DFT results

GaAl3As4 (P-43m), temperature: 300
functional: HSE06
κ$_{L}$ along the highest-κ$_{L}$ direction (BTE, HSE06, 300 K): 49.11 W/mK
average isotopically pure lattice thermal conductivity at room temperature (BTE, HSE06): 49.83 W/mK
relative contribution of four-phonon processes to the scattering of heat-carrying modes at room temperature, from the Boltzmann transport equation with HSE06: 11.1 %
phonon mean-free-path at a normalised accumulated thermal conductivity of 0.5 at room temperature (Peierls–Boltzmann equation, HSE06): 363.6 nm
lattice thermal conductivity along the a axis at room temperature from the Boltzmann transport equation with HSE06: 49.11 W/mK
HSE06 phonon thermal conductivity in the b direction at room temperature from Boltzmann transport theory: 49.11 W/mK

Pd3Ag2Au3 (I-4m2), (114) surface
functional: r2SCAN
surface energy σ: 1.16 J/m²

Ba1 Bi1 K1 O7 U1 (Imma, #74), (100) face
functional: r2SCAN
remark: may be polar
surface energy σ: 0.88 J/m²

RbHgAlSe3 (P21/c)
functional: HSE06
theoretical smallest valence-to-conduction band separation at the same k-point: 3.12 eV

BiRh3S6 (P-31c), (0001) surface
functional: r2SCAN
surface energy σ: 0.39 J/m²

delta-AuSn (P63/mmc), (11-24) surface
functional: r2SCAN
vacuum work function: 4.67 eV

Cd1 Hg1 Pt2 (I4/mmm, #139)
functional: r2SCAN
theoretical density: 16.88 g/cc
decomposition energy (negative if stable): 45 meV atom⁻¹
cohesive energy: 3.43 eV per atom
electronic DOS g(E$_{F}$): 0.25 per eV per atom

Al1 As1 Be1 Te1 (R3m, #160), temperature: 300, grain: 20
functional: Boltzmann equation in PET-MAD, on a structure that the potential relaxed and DFT didn't
mean phonon thermal conductivity κ$_{ph}$ at room temperature and 20 nm grain size from the Boltzmann transport equation with a machine-learned interatomic potential: 6.64 W/mK

Ag1 Cu1 Ga2 Se4 (I$\bar{4}$, #82)
functional: r2SCAN
mean atomic volume: 23.3 Å^3/atom

KLaNi4P4 (P4/nmm)
functional: r2SCAN
net magnetization: 0.00 Bohr magnetons per atom

RhGe2 (Fm-3m)
functional: r2SCAN
enthalpy of formation: -0.28 eV per atom

Al1 Mg1 Pt6 (Fm$\bar{3}$m, #225)
functional: r2SCAN
theoretical VBM–CBM gap: 0.00 eV

Hf1 O2 (Pc, #7)
functional: PBE0
enthalpy of formation: -3.63 eV per atom
expt.: Hf1 O2 (monoclinic, P21/c): formation enthalpy = -1113 kJ/mol (298 K)

B-Ta$_{2}$O$_{5}$
functional: r2SCANh
mean atomic volume: 11.9 Å^3/atom
expt.: Ta2O5 (Pmmm): volume = 12.73 Å³/atom (diffraction)

Ge1 Nb1 Tc2 (Fm$\bar{3}$m, #225)
functional: anisotropic Eliashberg theory in r2SCAN
Tc within anisotropic Migdal-Eliashberg theory at the r2SCAN level: 0.0 K

Ge1 Pb2 Se2 Te1 (P3m1, #156), temperature: 600, bands: hse06, doping: 19
functional: Boltzmann transport with scattering in proportion to the density of states (r2SCAN's bands fitted to HSE06's, with spin-orbit coupling)
S (n$_{e}$ = 10¹⁹ cm⁻³, T = 600 K, τ⁻¹ ∝ DOS): -178 μV K⁻¹
Seebeck coefficient α at n$_{h}$ = 10¹⁹ cm⁻³ and T = 600 K with relaxation time τ ∝ 1/DOS: 251 μV K⁻¹